Simulation summary

compound, space group, system, theory, remark, result, experimental value
1T-tin(IV) selenide, -, "I_Se center, substituted fraction x = 1/18", r2SCAN+D3(BJ), -, lattice constant a 3.844 Å; lattice constant c 6.367 Å; mean distance from the doped site to its 3 nearest neighbours 3.060 Å; change in volume per atom 3.534 %, -
Al2GaSb2As, "Imm2, No. 44", "(1 0 0) slab, slab thickness = 4.3 Å", HSE06@PBE, -, calculated smallest direct gap 2.287 eV, -
Al3Ni5, "Cmmm, No. 65", "Cu_Ni center (next to 6 Al and 7 Ni), 10% Cu-doped, -2% (001) epitaxial strain ({110} in tetragonal indexing)", DFT (PBE), -, density of states within about 0.4 eV of the Fermi level 0.505 states/eV per atom, -
HfN, P63/mmc, "(10-10) surface, 13.6 Å film", r2SCAN meta-GGA, doubtful: it includes the strain energy of another functional's geometry, surface energy 2.23 J/m², -
FeCo, -, "(110)-oriented film, approximately 12 Å thick, with Ru on the outermost Fe sites", DFT (PBEsol), -, density of states at the Fermi level 0.809 states/eV per atom; spin polarisation near the Fermi level -40.10 %; largest spin moment on one atom 2.815 μB, -
Mg2VBr6, P-31m, "Zn substituting for Mg, 1 in 6", r2SCAN meta-GGA, -, net spin moment of the cell 9 μB; largest spin moment on one atom 2.642 μB, -
NaTh3, Pm-3m, "(111) surface, 8.6 Å film", r2SCAN meta-GGA, -, surface energy 0.91 J/m², -
ordered CdS0.6Se0.4, "I-4m2, No. 119", "(1 0 0) slab, slab thickness = 8.4 Å", r2SCAN meta-GGA, -, electron affinity 4.19 eV, -
spinel lithium zinc niobate, -, "neutral Li_Nb center, 28-atom supercell, referenced to the pure elements", DFT (PBEsol), -, formation energy 11.69 eV, -
CsCl-type TiCo, -, -, DFT (PBE), -, volume 13.3 Å³ per atom, -
rock-salt LuSe, Fm-3m, -, DFT (PBE), -, volume 22.1 Å³ per atom, volume = 21.67 Å³/atom (diffraction)
Ba2TiNbS6, P-3m1, -, DFT-LDA, -, elastic constant C33 160.7 GPa; elastic constant C44 2.49 GPa, -
PbSnGe2, "R3m, No. 160", "(11-20) slab, slab thickness = 4.5 Å", DFT (PBE), -, calculated band gap 0.27 eV, -
Ag, Fm-3m, -, DFT-LDA, doubtful, density of states within about 0.4 eV of the Fermi level 0.306 states/eV per atom, -
cubic GaMn3, "Fm-3m, No. 225", "(1 1 0) slab, slab thickness = 4.0 Å", r2SCAN meta-GGA, not the ground state; doubtful: it includes the strain energy of another functional's geometry, surface energy 1.32 J/m², -
YCl3 (yttrium(III) chloride), "C2/m, No. 12", "free-standing 2D crystal, N = 2 layers", PBE+D3(BJ), -, cleavage energy 0.16 J/m², -